Q: What does GGA-PBE give for Ca2Ni21B6 (space group Fm-3m)?
A: The max. atomic spin moment ms is 0.000 μB.

In experiments on unstrained BiFeO3 (R3c), the ordered moment is 3.75 μB (for Fe).
Q: What does rev-vdW-DF2 give for bismuth ferrite (space group P4mm) (biaxially strained by -1.5% in the (001) plane)?
A: The max. atomic spin moment ms is 3.639 μB, the strain energy is 4.185 meV per atom and the ⟨σ∥⟩ (tension positive) is -3.311 GPa.

Experiment gives InMnO3 (hexagonal manganite, P63cm) an ordered moment of 3.25 μB (for Mn, 1.5 K, neutron powder diffraction).
Task: estimate the HSE03 result for InMnO3 (space group P6_3/mmc) (AFM, alternating (0001) planes).
Answer: max. atomic spin moment ms 3.308 μB

In experiments on unstrained NaCrSe2 (R-3m), the ordered moment is 2.36 μB (for Cr, powder neutron diffraction).
Task: estimate the GGA-PBEsol result for NaCrSe2 (space group R-3m) (sheared by +4.5% between the [0001] and [1-100] axes).
Answer: max. atomic spin moment ms 2.793 μB, strain energy 3.717 meV per atom and stress in shear 1.351 GPa

Q: What does r2SCAN meta-GGA give for Rb2VMo3O12 (space group C2)?
A: The max. atomic spin moment ms is 0.920 μB.

Experimentally, H2NiO2 (beta, brucite type, P-3m1) at ambient pressure has an ordered moment of 2 μB (powder, for Ni, neutron diffraction).
Q: What does rev-vdW-DF2 give for theophrastite (H2NiO2) (P = 2 GPa)?
A: The max. atomic spin moment ms is 1.584 μB.

Task: estimate the GGA-PBEsol result for a sheet of CoBr2.
Answer: max. atomic spin moment ms 2.383 μB

Task: estimate the r2SCAN meta-GGA result for WVS2Se2 (space group P-6m2).
Answer: max. atomic spin moment ms 1.001 μB

Q: What does GGA-PBE give for V2Mo11Co13 (space group R-3m)?
A: The max. atomic spin moment ms is 1.080 μB.

As measured, LiFeAs2O7 (C2) has an ordered moment of 4.28 μB (for Fe, incommensurate spiral structure, neutron powder diffraction).
Task: estimate the PBE+U result for LiFeAs2O7 (space group C2).
Answer: max. atomic spin moment ms 4.340 μB

Task: estimate the PBE+U result for barium monoferrite (BaFe2S4) (space group I4/m).
Answer: max. atomic spin moment ms 3.669 μB

Measurements on KFeF3 (Pm-3m) find an ordered moment of 4.42 μB (for Fe).
Q: What does PBEsol+U give for potassium iron(II) fluoride (space group I4/mcm)?
A: The max. atomic spin moment ms is 3.872 μB.

Q: What does PBE+U give for Co2S2O9 (space group Fdd2)?
A: The max. atomic spin moment ms is 1.210 μB.

In experiments on FeTa2O6 (P42/mnm), the ordered moment is 4.08 μB (for Fe).
Task: estimate the r2SCAN meta-GGA result for iron(II) tantalate (space group P4_2/mnm).
Answer: max. atomic spin moment ms 3.680 μB

Task: estimate the PBE+U result for Sr4MnSn3O12 (space group P4/mmm).
Answer: max. atomic spin moment ms 3.480 μB

In the lab, unstrained CuAlCr4S8 (F-43m) shows an ordered moment of 2.2 μB (for Cr, 2 K, powder neutron diffraction).
Q: What does GGA-PBE give for CuAlCr4S8 (space group F-43m) (+2% strain along [111], no Poisson relaxation)?
A: The max. atomic spin moment ms is 2.921 μB, the strain energy is 3.148 meV per atom and the uniaxial stress (tension positive) is 3.018 GPa.

Q: What does GGA-PBE give for Ba2AsVO6 (space group Pm) (on the lattice of Ba2SbVO6) (remark: doubtful: the k-mesh, or the interpolation on it, may be too coarse)?
A: The max. atomic spin moment ms is 0.635 μB.

Q: What does PBE+U give for BaNb2V2O11 (space group R-3m)?
A: The max. atomic spin moment ms is 0.000 μB.

Task: estimate the HSE06 hybrid DFT result for InFe3O6 (space group R3).
Answer: max. atomic spin moment ms 4.175 μB

Task: estimate the PBE+D3(BJ) result for VWN2Se2 (space group P4/mmm) (biaxially strained by -3% in the (001) plane).
Answer: max. atomic spin moment ms 0.262 μB, strain energy 51.61 meV per atom and ⟨σ∥⟩ (tension positive) -20.57 GPa

Task: estimate the r²SCAN+rVV10 result for MgVPCl (space group P4/mmm).
Answer: max. atomic spin moment ms 2.557 μB

Q: What does PBE+U give for RbMnPtF5 (space group Imma)?
A: The max. atomic spin moment ms is 4.660 μB.

Q: What does PBE+U give for škáchaite (CaCoC2O6)?
A: The max. atomic spin moment ms is 2.750 μB.

Q: What does HSE03 give for VAsBr (space group Cmmm) (at 3 GPa)?
A: The max. atomic spin moment ms is 2.108 μB.